Simulation summary

Q: What does DFT-r2SCAN give for orthorhombic Fe$_4$TeSeO$_{12}$ [Cmmm]?
A: The net magnetic moment is 0.64 μB per atom.

Task: estimate the LAK result for tetragonal CoNiAl$_2$ [P4/mmm].
Answer: net magnetic moment 0.29 μB per atom

Q: What does DFT-PBE give for rhombohedral CoNi$_2$Cu$_2$ [R3m] (-1.5% (0001) biaxial strain, out-of-plane dimension fixed)?
A: The net magnetic moment is 0.45 μB per atom.

Q: What does PBEsol+U give for cubic GdPtHgMg [F-43m] (using the GdPtHgCd cell parameters)?
A: The net magnetic moment is 1.82 μB per atom.

Q: What does DFT-PBE give for LaFeS3 [R3m] (at 3 GPa)?
A: The net magnetic moment is 0.00 μB per atom.

Task: estimate the DFT-PBEsol result for tetragonal Fe$_5$Co$_4$Ni [P4/mmm] (under biaxial strain of +0.5% in the (001) plane).
Answer: net magnetic moment 2.12 μB per atom
As measured, unstrained Fe5Co4Ni (alloy, Im-3m) has a saturation moment per atom of 2.126 μB (300 K, VSM saturation at room temperature).

Q: What does DFT-r2SCAN give for cubic Pb$_2$NiWO$_6$ [Fm-3m] (uniaxially strained by +1% along [001])?
A: The net magnetic moment is 0.20 μB per atom.

Q: What does DFT-PBE give for orthorhombic CoFe [Cmmm] (under biaxial strain of -3% in the (001) plane)?
A: The net magnetic moment is 2.16 μB per atom.
Experiment gives unstrained CoFe (Pm-3m) a saturation moment per atom of 2.4 μB (nearly complete atomic order).